{"compound": "cubic MnPt (platinum manganese)", "space_group": "Pm-3m, #221", "method": "GGA-PBEsol", "remark": "not the ground state", "total magnetic moment per atom [μ_B/atom]": 2.2}
{"compound": "hexagonal AlBP2", "space_group": "P-6m2, #187", "system": "constrained to the AlBAs2 lattice", "method": "PBE+D3(BJ)", "DOS near E_F (about ±0.4 eV) [states/eV per atom]": 0.391}
{"compound": "orthorhombic SrEuAl8", "space_group": "Cmmm, #65", "system": "(001) biaxial strain, ε = -4.5%", "method": "GGA-PBE", "remark": "doubtful", "DOS near E_F (about ±0.2 eV) [states/eV per atom]": 0.338, "spin polarization P close to the Fermi level [%]": 30.44}
{"compound": "orthorhombic Ba2ZrTiO6", "space_group": "Amm2, #38", "method": "GLLB-SC", "theoretical band gap [eV]": 5.0, "measured": "Ba2ZrTiO6 (alloy, Pm-3m): band gap = 3.3 eV (diffuse reflectance)"}
{"compound": "tetragonal ZrTiN2", "space_group": "P4/mmm, #123", "system": "+1% [001] uniaxial strain", "method": "r²SCAN", "DOS near E_F (about ±0.2 eV) [states/eV per atom]": 0.418}
{"compound": "TaC", "space_group": "P-62m", "method": "GGA-PBE", "average volume per atom [Å³ per atom]": 12, "measured": "TaC (Fm-3m): volume = 11.04 Å³/atom (diffraction)"}
{"compound": "rock-salt lithium fluoride", "method": "PBE+D4", "Hill-averaged shear modulus G_H [GPa]": 49.70, "E_VRH [GPa]": 121.0, "second-order elastic constant C11 [GPa]": 119.4, "second-order elastic constant C12 [GPa]": 47.23, "second-order elastic constant C44 [GPa]": 61.61, "measured": "shear modulus = 45 GPa, Young's modulus = 118.64 GPa (NaCl structure, polycrystal, 298 K, Voigt-Reuss-Hill average of single-crystal constants, from single-crystal elastic constants), C11 = 113.6 GPa (295 K), C12 = 42 GPa (300 K), C44 = 64.9 GPa (NaCl structure, single crystal, adiabatic, extrapolated to 0 K)"}
{"compound": "CrPS4 (chromium thiophosphate)", "system": "2D sheet", "method": "GGA-PBEsol", "highest spin moment of any atom [Bohr magnetons]": 2.760}
{"compound": "rock-salt lanthanum arsenide", "space_group": "Fm-3m, #225", "system": "+1.5% [110] uniaxial strain", "method": "r²SCAN", "remark": "doubtful: so small a gap may close between the k-points", "theoretical band gap [eV]": 0.0}
{"compound": "tetragonal Co2HfV2", "space_group": "I4/mmm, #139", "method": "GGA-PBEsol", "E_form [eV atom⁻¹]": 0.1}
{"compound": "tetragonal Rb3NbTe4", "space_group": "I-42m, #121", "method": "GGA-PBEsol", "E_form [eV atom⁻¹]": -0.6}
{"compound": "monoclinic LiGaCl4 (lithium tetrachlorogallate)", "space_group": "C2/m, #12", "system": "-3% [010] uniaxial strain", "method": "PBE+D3(BJ)", "largest Ga–ligand distance in the first coordination shell [Å]": 2.434, "average transverse strain [%]": 0.683}
{"compound": "hexagonal TiSiC2", "space_group": "P63mc, #186", "system": "uniaxial strain ∥ [0001]: +3%, transverse dimensions constant", "method": "GGA-PBE", "remark": "without LO-TO splitting", "ω_max(Γ) [cm⁻¹]": 736}
{"compound": "rhombohedral In5P2As3", "space_group": "R3m, #160", "method": "HSEsol", "theoretical lowest direct band-gap energy E_dir [eV]": 0.654, "measured": "In5P2As3 (alloy, F-43m): band gap = 0.79 eV (film, 77 K, photoluminescence)"}
{"compound": "orthorhombic CoPt2Ni", "space_group": "Cmmm, #65", "method": "GGA-PBEsol", "E_form [eV atom⁻¹]": -0.1}
{"compound": "In3Al3N4P2", "space_group": "Cm", "method": "GGA-PBE", "theoretical band gap [eV]": 0.0}
{"compound": "orthorhombic Ni3Cu3Sn2", "space_group": "Amm2, #38", "method": "GGA-PBE", "E_form [eV atom⁻¹]": -0.1}
{"compound": "tetragonal CsPbFBr2", "space_group": "P4/mmm, #123", "method": "GGA-PBE", "average volume per atom [Å³ per atom]": 36}
{"compound": "tetragonal Na2HgO2", "space_group": "I4/mmm, #139", "system": "(001) biaxial strain, ε = +1.6%", "method": "LDA", "average volume per atom [Å³ per atom]": 15, "measured": "unstrained Na2HgO2 (I4/mmm): volume = 15.58 Å³/atom (diffraction)"}
{"compound": "rhombohedral Zn2SnSiO6", "space_group": "R3, #146", "system": "(0001) biaxial strain, ε = +2%", "method": "GGA-PBE", "strain perpendicular to the (0001) plane [%]": -0.812}
{"compound": "trigonal HgZnS2", "space_group": "P3m1, #156", "method": "SevenNet-0 (machine-learned potential)", "remark": "without LO-TO splitting", "ω_max(Γ) [cm⁻¹]": 299}
{"compound": "Ba2TiNbO6", "space_group": "P4/mmm", "system": "at 7.5 GPa", "method": "AM05", "average volume per atom [Å³ per atom]": 13}
{"compound": "hexagonal CdSnSeTe", "space_group": "P-6m2, #187", "method": "PBEsol+D3", "DOS near E_F (about ±0.2 eV) [states/eV per atom]": 0.206}
{"compound": "trigonal TaNbCN", "space_group": "P3m1, #156", "system": "-1.2% [0001] uniaxial strain", "method": "GGA-PBEsol", "DOS near E_F (about ±0.2 eV) [states/eV per atom]": 0.495, "Fermi-surface average of v_F [10⁵ m/s]": 3.889, "total energy per atom referenced to zero strain [meV/atom]": 3.921, "stress along the uniaxial loading direction (positive for tension) [GPa]": -9.612}